DFT results

According to DFT-PBEsol, Hf2Al4C5 (R-3m) has a calculated E_gap of 0.0 eV.
At the the study of doping limits (r2SCAN, against HSE06's band edges) level, Cu2CdSnSe2S2 (C2) shows an n-type doping limit (E_CBM − E_F) of 0.153 eV and a Fermi-level limit for hole doping, measured upward from the top of the valence band of 0.13 eV.
At the DFT (r2SCAN) level, In2HfF6 (P-3m1) shows a net spin moment of 0.0 μ_B/atom.
At the DFT (r2SCAN) level, Zr3NbC2N2 (R-3m) shows a rigidity modulus of 180 GPa and a Young's modulus of elasticity of 440 GPa.
According to r2SCAN+rVV10, CaSnO3 (R-3) has a rigidity modulus of 62 GPa and a Young's modulus of elasticity of 162 GPa. Measurements on CaSnO3 (Pnma) find a shear modulus of 89.3 GPa (powder, ultrasonic interferometry).
At the the study of doping limits (r2SCAN, against HSE06's band edges) level, Zn3BeS4 (I-42m) shows a Fermi-level limit for hole doping, measured upward from the top of the valence band of -0.20 eV and an n-type doping limit (E_CBM − E_F) of 0.707 eV.
At the DFT (r2SCAN) level, Rh2In3 (0001) (P-3m1) shows an energy of hydrogen adsorption with the regularized-restored SCAN (r²SCAN) functional of -0.51 eV, an energy of sulfur adsorption with the regularized-restored SCAN (r²SCAN) functional of -0.918 eV and a difference in adsorption energies (H minus S) at the r²SCAN level of 0.41 eV.
At the DFT (r2SCAN) level, Sc4Pt2GeAs (Pm) shows a bulk modulus B of 112 GPa.
According to r2SCAN+rVV10, VGa15Bi8P8 (C2) has a rigidity modulus of 36 GPa and a Young's modulus of elasticity of 91 GPa.
At the DFT-PBEsol level, the (10-12) surface of Ni31Si12 (P321) (no spin) shows a surface energy per unit area of 2.4 J/m2.
According to r2SCANh, wurtz-stannite Cu2ZnSiS4 has a calculated smallest direct gap of 2.53 eV, a volumetric mass density of 4.03 g/cm³ and a decomposition energy (negative if stable) of -22 meV atom⁻¹. When Cu2ZnSiS4 (Pmn21) is measured, the smallest direct gap is 3.48 eV (wurtz-stannite, single crystal, E parallel to c, extrapolated to 0 K, piezoreflectance) and the density is 3.94 g/cm³ (orthorhombic).
According to optB88-vdW, Ba2Bi (I4/mmm) has a formation energy per atom of -0.9 eV/atom.
At the hybrid DFT (HSE06) level, ordered Mg0.25Zn0.75Se (P-43m) shows a calculated smallest direct gap of 2.64 eV and a calculated band gap including spin-orbit coupling of 2.50 eV.
According to r2SCAN+rVV10, against HSE06's band edges, a substitutional Rh impurity at the Si site in AgCuCdSiTe4 (I-4) has a donor ionization energy of 0.60 eV, an acceptor ionization energy of 0.88 eV and an energy separation between the deepest defect level and the nearest band edge of 0.56 eV.
At the HSE06+D3 level, HfSnS3 (Pnma) shows an atomic volume of 22 Å3/atom. Experiment gives it a volume of 23.42 Å³/atom (diffraction).
At the r2SCAN+D4 level, Nb3Se2 (P-3m1) shows a rigidity modulus of 20 GPa and a Young's modulus of elasticity of 54 GPa.
At the hybrid DFT (HSE06) level, AgHg2AlSe4 (I-42m) shows a calculated smallest direct gap of 0.99 eV.
At the DFT (r2SCAN) level, Mg3Al14O24 (010) (Cm) shows a surface energy per unit area of 1.9 J/m2.
According to r2SCAN+rVV10, CuCdAlTe3 (I-42d) has a shallow-donor binding energy in the hydrogenic effective-mass approximation of 15.9 meV, a donor Bohr radius of 43.5 Å and a static dielectric constant for point-charge screening of 10.4.
At the RPBE level, LaNi2Rh3 (10-10) (P6/mmm) shows an adsorption energy of atomic hydrogen at the GGA-RPBE level of -0.53 eV, a *CH3 adsorption energy ΔE from RPBE of 0.41 eV and an E_ads(H) − E_ads(CH3) (RPBE) of -0.94 eV.
At the r2SCAN+rVV10 level, AgHg2InSe4 (I-42m) shows a volumetric mass density of 6.89 g/cm³, a decomposition energy (negative if stable) of 13 meV atom⁻¹, a crystal binding energy relative to isolated atoms of 2.63 eV/atom and a DOS(E_F) of 0.00 per eV per atom.
According to r2SCAN+rVV10, Bi5Se8 (F-43m) has a formation energy per atom of -0.3 eV/atom.
At the hybrid DFT (HSE06) level, Cu4TiTe4 (P-43m) shows a calculated E_gap of 1.7 eV.
At the r2SCAN+D4 level, a neutral Ge vacancy in Ge5Te6 (R-3m) shows a ΔM_tot per vacancy of 0.00 μ_B.